DFT results

## ZnTiIr2 (Fm-3m, cubic)
DFT-r2SCAN results
density: 14.70 g/cm³
mean distance to the nearest neighbour: 2.633 Å
lattice constant a: 6.081 Å
mean distance from the Ir site to its 8 nearest neighbours: 2.633 Å

## pyrophanite (MnTiO3)
DFT-HSE06 results
magnetic moment: 1.00 μB/atom

## Zr4WC5 (R-3m, rhombohedral)
DFT-r2SCAN results
volume: 12.4 Å³/atom

## SnPbCd2Zn4Te8 (Pm, monoclinic)
HSE06@PBE results
calculated smallest direct gap: 1.768 eV

## ordered Zr0.5Hf0.5SeTe, ultrathin sheet, fixed ZrTiSe2Te2 cell
DFT-PBEsol results
remark: doubtful
density of states within about 0.2 eV of the Fermi level: 0.238 states/eV per atom

## BaAu5 (P6/mmm, hexagonal)
CHGNet 0.3.0 (machine-learned potential) results
volume: 23.2 Å³/atom
experimental value: volume 21.23 Å³/atom (diffraction)

## AlN (F-43m, cubic), +1% equibiaxial strain in (111)
DFT-PBE results
volume: 10.9 Å³/atom
experimental value: unstrained AlN (P63mc): volume 10.43 Å³/atom (diffraction)

## BaMnSb2 (I4/mmm, tetragonal), +3% equibiaxial strain in (001)
MACE-MPA-0 (machine-learned potential) results
volume: 31.7 Å³/atom
experimental value: unstrained BaMnSb2 (I4/mmm): volume 31.22 Å³/atom (diffraction)

## GeC, ultrathin sheet, uniaxial strain of +0.8% parallel to the shortest primitive vector
GFN1-xTB (tight binding) results
remark: without LO-TO splitting
highest zone-center phonon: 796 cm-1

## ordered BiAsSe1.5Te1.5 (Cm, monoclinic)
PBE+D3(BJ) results
volume: 28.1 Å³/atom

## CaHfNi4Si4 (C2/m), -2% uniaxial strain along [100]
DFT-PBEsol results
density of states within about 0.2 eV of the Fermi level: 0.563 states/eV per atom
energy relative to the unstrained cell: 2.733 meV/atom
uniaxial stress, positive in tension: -3.187 GPa

## Sn3CSi (R3m, rhombohedral)
PET-MAD-S 1.6 (machine-learned potential) results
remark: without LO-TO splitting
highest zone-center phonon: 750 cm-1

## NbMoS3Se (P3m1, trigonal), at 1 GPa
r²SCAN+D3(BJ) results
change in volume: -2.078 %

## NbMo3S8 (Imm2, orthorhombic), uniaxial strain ε = -1.6% along [100]
PBE+D3(BJ) results
energy relative to the unstrained cell: 3.205 meV/atom
uniaxial stress, positive in tension: -3.489 GPa

## AlBiO3 (R-3)
PBE+D3(BJ) results
formation energy: -2.11 eV/atom

## ordered NiSn0.25Si0.75 (R3, rhombohedral)
MACE-MPA-0 (machine-learned potential) results
lowest optical phonon at the zone centre (negative if imaginary): 95.32 cm⁻¹

## Cu2PbO2 (C2/c, monoclinic), -1.5% equibiaxial strain in (010)
DFT-r2SCAN results
electron effective mass: 0.41 m_e

## Al3InN4 (P-43m), P-42m order
SevenNet-l3i5+D3(BJ) (machine-learned potential) results
energy relative to the P-43m order: 0.000 meV/atom

## CoPd2Au2Cu (Pm, monoclinic)
DFT-PBEsol results
density of states within about 0.2 eV of the Fermi level: 0.988 states/eV per atom
spin polarisation near the Fermi level: -64.27 %
largest spin moment on one atom: 1.994 μB

## ordered AlAs0.5P0.5 (R3m, rhombohedral)
DFT-PBEsol results
remark: without LO-TO splitting
highest zone-center phonon: 418 cm-1

## Sc2YAlO6 (P-6m2, hexagonal)
DFT-PBEsol results
electron effective mass: 0.62 m_e

## ordered In0.5Al0.5P0.5Sb0.5 (Pmm2, orthorhombic), +2% equibiaxial strain in (001)
DFT-r2SCAN results
remark: without LO-TO splitting
highest zone-center phonon: 345 cm-1

## Ti2SnO6 (C222), on the lattice of SnGe2O6
DFT-PBEsol results
mean distance to the nearest neighbour: 1.781 Å
mean distance from the Ti site to its 4 nearest neighbours: 1.765 Å

## Sc5In2N7 (I4/mmm, tetragonal), +1% equibiaxial strain in (110)
DFT-PBE results
volume: 12.2 Å³/atom

## GaB7N8 (Imm2, orthorhombic)
rev-vdW-DF2 results
hole mass (harmonic mean over directions): 0.806 m_e

## CdPtH6 (R-3, rhombohedral), at 6 GPa
DFT-r2SCAN results
calculated smallest direct gap: 2.550 eV

## Mg3Al4 (C2/m, monoclinic), biaxially strained by +2% in the (001) plane, cell otherwise fixed
DFT-r2SCAN results
remark: doubtful: it includes the strain energy of another functional's geometry
energy relative to the unstrained cell: -0.742 meV/atom

## ordered Mg0.4Zn0.6O (Cm, monoclinic), -1.2% equibiaxial strain in (001)
DFT-r2SCAN results
longest distance from O to its first shell of neighbours: 1.981 Å
strain normal to the (001) plane: 1.565 %

## Sr3Ru2MnO9 (P63mc, hexagonal)
PBE+U results
largest spin moment on one atom: 4.260 μB

## double perovskite LiBa2ReO6 (Fm-3m)
DFT-PBEsol results
formation energy: -2.45 eV/atom

## CdZn3SO3 (Pm), -0.75% biaxial strain in the (001) plane
DFT-PBEsol results
longest distance from Cd to its first shell of neighbours: 2.562 Å
strain normal to the (001) plane: 0.778 %

## RuNi3Si8 (P4/mmm, tetragonal)
DFT-PBEsol results
calculated band gap: 0.00 eV